Computed values

With r²SCAN+rVV10, we obtain for YTa₃S₆ (P6₃22) (temperature: 300) a c-axis κ_lat at 300 K from first-principles Boltzmann transport (r²SCAN) of 6.53 W/m·K.
Calculations on Hf3GeO8 (P-43m) with r2SCAN yield a maximum electromechanical coupling coefficient k_t² of 1.4 %, a maximum longitudinal piezoelectric strain coefficient of 5.5 pC/N, a largest e33 over all crystal orientations of 0.94 C/m2, a largest transverse piezoelectric stress coefficient e31,f of a film clamped in plane of 1.11 C/m2, a maximum longitudinal piezoelectric voltage coefficient of 30.2 mV m/N and a maximum piezoelectric energy-harvesting FOM (e31,f)²/(ε_0ε_r) of 6.9 GPa.
With r2SCAN, we obtain for Zr₄NbN₅ (I4/m) a total magnetic moment per atom of 0.00 μB/atom.
With r²SCAN+U, we obtain for Bi2MoO6 (Pca21) a total magnetic moment per atom of 0.00 μB/atom.
With r2SCAN, we obtain for Al₃BS₆ (P6₃) a shear modulus of elasticity of 12 GPa and a Young's modulus of elasticity of 33 GPa.
With r²SCAN+U, we obtain for CuZnO₂ (C2) a formation energy from the elements of -1.16 eV per atom.
Calculations on ZnAlON (R3m) with r2SCAN yield a density of 4.64 g/cm³, an energy relative to competing phases of 11 meV per atom and a cohesive energy of 4.86 eV per atom.
With Eliashberg theory (on r²SCAN's linear response, with PBEsol's spin-orbit correction), we obtain for Ti₃TaIn₂ (P4/mmm) a Sommerfeld constant from r2SCAN with any spin-orbit coupling correction included of 6.68 mJ/(mol K²), an anisotropic Eliashberg Tc with the r2SCAN functional (incl. SOC correction, if any) of 0.0 K, a total EPC strength of 0.24, a Tc (isotropic Migdal–Eliashberg) of 0.0 K, a λep⟨(ħω)²⟩ in r²SCAN, including any correction for spin–orbit coupling of 85 meV² and a r2SCAN logarithmically averaged phonon energy ħω_log, with the spin-orbit coupling correction if any of 13.9 meV.
Calculations on SrIr₂O₆ (C2/m) with HSE06 yield a calculated smallest direct band-gap energy Eg,dir of 1.37 eV.
With r2SCAN, we obtain for Y₃ONS₂ (C2/m) a κ_lat along the a axis at 300 K from the phonon Boltzmann equation in r2SCAN of 6.59 W/m·K, a phonon thermal conductivity along b at 300 K from r²SCAN Boltzmann transport calculations of 11.07 W/m·K, a c-axis κ_lat at 300 K from first-principles Boltzmann transport (r²SCAN) of 5.22 W/m·K, a cutoff MFP giving half of the total lattice thermal conductivity at 300 K by the BTE with the r2SCAN meta-GGA of 54.8 nm, a mean κ_lat at 300 K with no phonon–isotope scattering (r2SCAN phonon BTE) of 7.65 W/m·K and a fractional four-phonon contribution to the inverse lifetime of heat-carrying phonons at 300 K from Boltzmann transport theory at the r2SCAN level of 6.8 %.
Calculations on NiPtO₂ (R-3m) with r2SCAN yield a mean atomic volume of 10.6 A^3/atom.
With Boltzmann equation in r²SCAN, we obtain for MnSiN2 (Pna21) a wave-like tunneling fraction of the lattice thermal conductivity at 300 K from the Boltzmann transport equation with r2SCAN of 0.47 % and an average phonon broadening relative to mode frequency at 300 K from the BTE with the r2SCAN functional of 0.64 %.
Calculations on the (331) face of LiAgTe (F-43m) with r²SCAN+rVV10 yield an E_surf of 0.41 J/m².
With r2SCAN, we obtain for Sc₃O₂S₂ (R-3m) a formation energy from the elements of -2.95 eV per atom.
Calculations on Cu₂O₃ (Fdd2) with r2SCAN yield a calculated electronic band gap of 0.39 eV.
With r2SCAN, we obtain for CaCuVO4(OH) (P212121) a shear modulus of elasticity of 43 GPa and a Young's modulus of elasticity of 111 GPa.
Calculations on Li₃Hf₂Zr₂Ni₄In₃Pb (Cm) (temperature: 300, bands: hse06, carriers: electrons, doping: 19) with strained cells' stresses (r²SCAN) yield a longitudinal modulus used as AMSET input of 217 GPa.
Calculations on MgHf₃S₆ (R-3) with r²SCAN+rVV10 yield an intraband plasma frequency for a-axis polarisation of 4.50 eV, a ħω_p,b of 4.50 eV, an ωp (E ∥ c) of 0.84 eV and an ωp (maximum over directions) of 4.50 eV.
With r2SCAN, we obtain for MoB₃As₅ (P6₃mc) a density of 6.02 g/cm³ and a cohesive energy of 4.40 eV per atom.
With r2SCAN, we obtain for Fr₂CsH₃ (Cmcm) a formation energy from the elements of -0.18 eV per atom.
With r2SCAN, we obtain for the (210) surface of LiNi2Si (Fm-3m) (no spin) an E_vac − EF of 3.80 eV.
Calculations on Lu₃ZnAs₃Te (I-43m) with HSE06 yield a calculated electronic band gap of 0.00 eV.
With r²SCAN+rVV10, we obtain for stannite Cu2CdSiTe4 (I-42m) a density of 5.86 g/cm³, an energy relative to competing phases of 8 meV per atom and a cohesive energy of 3.26 eV per atom. Experimentally, it has a density of 5.8811 g/cm³ (tetragonal, calculated from X-ray cell).
With r2SCAN, we obtain for MgGa₂SiN₄ (R-3) a density of 3.15 g/cm³ and a cohesive energy of 4.57 eV per atom.
With r²SCAN+rVV10, we obtain for LiAg3Ti2Se6 (P31m) a shear modulus of elasticity of 11 GPa and a Young's modulus of elasticity of 32 GPa.
With PBEsol, we obtain for the (31-42) surface of Pt4PbGe6P6 (R-3) an E_surf of 1.29 J/m².
With HSE06, we obtain for Ag2MoO4 (Fd-3m) a calculated smallest direct band-gap energy Eg,dir of 3.65 eV, a density of 6.03 g/cm³ and an energy relative to competing phases of -33 meV per atom. When it is measured, the optical gap is 3.38 eV (the highest of five samples, the lowest being 3.30 eV, at an unstated temperature, by diffuse reflectance, on a powder) and the density is 6.18 g/cm³ (cubic, 298 K).
With HSE06, we obtain for Cs3CuGeTe4 (P212121) a calculated smallest direct band-gap energy Eg,dir of 1.63 eV and a calculated energy gap including spin-orbit interaction of 1.45 eV.
Calculations on Cu3GeSe4 (I-42m) with r2SCAN yield a shear modulus of elasticity of 26 GPa and a Young's modulus of elasticity of 70 GPa.
With Boltzmann equation in the hybrid HSE06, we obtain for RhTaO₄ (I4₁md) (temperature: 300) a direction-averaged lattice thermal conductivity κ_lat at 300 K from the HSE06 phonon BTE of 17.73 W/m·K, a lowest directional lattice thermal conductivity at 300 K from the Boltzmann transport equation with HSE06 of 17.48 W/m·K, a κL,max/κL,min at 300 K (HSE06, BTE) of 1.04, a mean relative phonon linewidth at 300 K (BTE, HSE06) of 0.95 % and a proportion of lattice thermal conductivity due to interband phonon tunnelling at 300 K (Boltzmann transport, HSE06) of 2.23 %.
With r2SCAN, we obtain for ZnSi2PN5 (P21) a κ_lat along the a axis at 300 K from the phonon Boltzmann equation in r2SCAN of 22.50 W/m·K, a phonon thermal conductivity along b at 300 K from r²SCAN Boltzmann transport calculations of 42.33 W/m·K, a c-axis κ_lat at 300 K from first-principles Boltzmann transport (r²SCAN) of 38.85 W/m·K, a cutoff MFP giving half of the total lattice thermal conductivity at 300 K by the BTE with the r2SCAN meta-GGA of 442.1 nm, a mean κ_lat at 300 K with no phonon–isotope scattering (r2SCAN phonon BTE) of 35.75 W/m·K and a fractional four-phonon contribution to the inverse lifetime of heat-carrying phonons at 300 K from Boltzmann transport theory at the r2SCAN level of 2.8 %.
Calculations on Pt₅Si₃ (Imm2) with r2SCAN yield a mean atomic volume of 16.6 A^3/atom.